trigonal Cd3HgS4 [#156] was studied in PET-OMat-S (machine-learned potential), where its atomic volume equals 26 A^3/atom.
monoclinic Ru2GeSi [#4] (+4.5% [100] uniaxial strain) was studied in PBEsol, where its atomic volume equals 14 A^3/atom.
hexagonal WMo6C7 [#187] (under an applied pressure of 6 GPa) was studied in revTPSS, where its atomic volume equals 10 A^3/atom.
Measurements on Cu3Se2 (P-421m) find a volume of 17.54 Å³/atom (diffraction). tetragonal Cu3Se2 [#113] was studied in r2SCAN, where its atomic volume equals 17 A^3/atom.
As measured, CaBr2 (Pnnm) has a volume of 32.74 Å³/atom (diffraction). rutile-type CaBr2 [P42/mnm] was studied in r2SCAN, where its atomic volume equals 34 A^3/atom.
Within PBE+SOC, rhombohedral GaAlO3 [#155] is found to have an atomic volume of 9 A^3/atom.
tetragonal Fe2Co3Ni3 [#115] (+0.75% isotropic strain within the (001) plane) was studied in MACE-MPA-0 (machine-learned potential), where its atomic volume equals 11 A^3/atom.
Within GFN1-xTB (tight binding), monoclinic WMo3S5Se3 [#8] (+0.75% isotropic strain within the (100) plane) (remark: doubtful: it relaxed to a cell whose proportions differ from the given one's by over 8%) is found to have an atomic volume of 18 A^3/atom.
Within SevenNet-0 (machine-learned potential), Sn3GeSi2N8 [Pm] (+2% uniaxial strain along [001]) is found to have an atomic volume of 14 A^3/atom.
Within RPBE, full-Heusler FeCo2Ge is found to have an atomic volume of 12 A^3/atom.
Measurements on CuAlO2 (P63/mmc) find a volume of 9.99 Å³/atom (diffraction). 2H-CuAlO2 was studied in PET-OMAD-S (machine-learned potential), where its atomic volume equals 10 A^3/atom.
rhombohedral Ga2SbBr [#166] was studied in PET-MAD-S 1.6 (machine-learned potential), where its atomic volume equals 26 A^3/atom.
Within SevenNet-0 (machine-learned potential), cubic CuMn2S4 [#227] (under an applied pressure of 1.5 GPa) is found to have an atomic volume of 16 A^3/atom.
Within PBE, trigonal Sn3Ge5 [#156] (-1% isotropic strain within the (0001) plane) is found to have an atomic volume of 28 A^3/atom.
tetragonal Ni2Cu [#139] was studied in EAM (force field), where its atomic volume equals 14 A^3/atom.
rhombohedral NaCrTe2 [#166] was studied in SevenNet-0 (machine-learned potential), where its atomic volume equals 27 A^3/atom.
When unstrained FeCo2In (Fm-3m) is measured, the volume is 11.67 Å³/atom (diffraction). full-Heusler FeCo2In (+2% [111] uniaxial strain) was studied in PET-OMat-S (machine-learned potential), where its atomic volume equals 13 A^3/atom.
orthorhombic SnSiO4 [#65] (+0.5% isotropic strain within the (010) plane) was studied in rigid-ion Morse (force field), where its atomic volume equals 10 A^3/atom.
LiBaLaTeO6 [F-43m] (at 8 GPa) was studied in r2SCAN, where its atomic volume equals 12 A^3/atom.
monoclinic FeGe3SeSTe2 [#6] was studied in PBE (remark: not the ground state), where its atomic volume equals 25 A^3/atom.
When unstrained ZnTe (F-43m) is measured, the volume is 28.22 Å³/atom (diffraction). ZnTe (-1% isotropic strain within the (001) plane) was studied in r2SCAN+D3(BJ), where its atomic volume equals 28 A^3/atom.
Within PBE, hexagonal Ni6AlSn2 [#189] is found to have an atomic volume of 14 A^3/atom.
Experimentally, Ta2O5 (Pmmm) has a volume of 12.73 Å³/atom (diffraction). Within LDA, orthorhombic Ta2O5 [#59] (remark: doubtful) is found to have an atomic volume of 13 A^3/atom.
LiAsBr4 [C2/m] was studied in MACE-MPA-0+D3(BJ) (machine-learned potential), where its atomic volume equals 27 A^3/atom.
Experimentally, MnF2 (P42/mnm) has a volume of 13.11 Å³/atom (diffraction). Within PBE, rutile-type MnF2 (remark: doubtful: it relaxed to a cell whose proportions differ from the given one's by over 8%) is found to have an atomic volume of 14 A^3/atom.
Within SevenNet-0+D3(BJ) (machine-learned potential), monoclinic HfSnO4 [#8] is found to have an atomic volume of 14 A^3/atom.
Within SevenNet-l3i5+D3(BJ) (machine-learned potential), rhombohedral CTi3O8 [#160] is found to have an atomic volume of 20 A^3/atom.
In experiments on unstrained LiGeTaO5 (C2/c), the volume is 12.53 Å³/atom (293 K, diffraction). monoclinic LiGeTaO5 [#15] (+2.4% [010] uniaxial strain) was studied in PET-OMat-S (machine-learned potential), where its atomic volume equals 13 A^3/atom.
Within Tersoff (force field), cubic Si5Ge3 [#215] (under an applied pressure of 1 GPa) is found to have an atomic volume of 21 A^3/atom.
Within PBE, L12 Pd3Fe [Pm-3m] (-2.4% biaxial strain in the (001) plane) is found to have an atomic volume of 14 A^3/atom.
Within PBEsol, tetragonal BaSrF4 [#129] is found to have an atomic volume of 18 A^3/atom.
monoclinic HfNbO4 [#14] was studied in PBEsol, where its atomic volume equals 12 A^3/atom.